Task: estimate the r²SCAN result for MoPd4 [R-3m].
Answer: frequency of the lowest Γ-point optical mode (negative values denote imaginary frequencies) 54.11 cm-1

Q: What does r2SCAN+SOC give for Rh2CuAl3 [P4/mmm]?
A: The calculated electronic band gap is 0.00 eV.

Q: What does GGA-PBEsol give for rhombohedral AlGa4N2P3 [R3m]?
A: The formation energy per atom is -0.30 eV per atom.

Q: What does PET-OMat-S (machine-learned potential) give for LaAlS2 [Pmn21]?
A: The θD from the mean sound velocity is 338.9 K.

Q: What does B1WC give for CaYNO [P4/mmm]?
A: The calculated electronic band gap is 1.68 eV.

Task: estimate the HSE result for A15 IrV3 (-1.5% uniaxial strain along [001]).
Answer: frequency of the lowest Γ-point optical mode (negative values denote imaginary frequencies) 149.6 cm-1

Task: estimate the GGA-PBEsol result for NaGeP [P63mc].
Answer: static dielectric constant 15.2

Q: What does EAM (force field) give for cubic AlAuTi [F-43m]?
A: The frequency of the lowest Γ-point optical mode (negative values denote imaginary frequencies) is 167.1 cm-1.

Q: What does r²SCAN give for monoclinic Rb2SiF2Cl4 [C2/m]?
A: The formation energy per atom is -2.32 eV per atom.

Q: What does r²SCAN give for monoclinic HgBa2O2Br2 [C2/m]?
A: The lattice parameter a is 12.17 Å, the b-axis lattice constant is 4.293 Å, the c lattice constant is 8.391 Å, the theoretical density is 5.947 g/cc, the avg. NN distance rNN is 2.574 Å and the β (conventional cell) is 121.8 °.

Q: What does DFT-LDA give for trigonal WTa5CN5 [P3m1] (remark: doubtful: it includes the strain energy of another functional's geometry)?
A: The formation energy per atom is -1.20 eV per atom.

Q: What does r²SCAN give for rhombohedral tantalum diboride (TaB2) [R-3m]?
A: The θD from the mean sound velocity is 634.8 K.
As measured, TaB2 (P6/mmm) has a Debye temperature of 545 K.

Q: What does CHGNet 0.3.0 (machine-learned potential) give for tetragonal niobium arsenide (NbAs) [I4_1md]?
A: The mean atomic volume is 17.9 Å³/atom.
Experiment gives it a volume of 17.39 Å³/atom (diffraction).

Task: estimate the HISS result for orthorhombic ordered Hg0.4Cd0.6S0.4Te0.6 [Imm2] (on the lattice of Hg2Zn3S2Te3).
Answer: calculated direct gap Eg,dir 1.143 eV

Q: What does r²SCAN give for tetragonal FeNi3 [I4/mmm]?
A: The net spin moment is 1.27 μB/atom.
Experiment gives Fe0.25Ni0.75 (Pm-3m) a saturation moment per atom of 1.22 μB (single crystal, 300 K, atomically ordered, volume magnetization).

Task: estimate the r²SCAN result for cubic Ir2TiMg [Fm-3m].
Answer: mean atomic volume 14.6 Å³/atom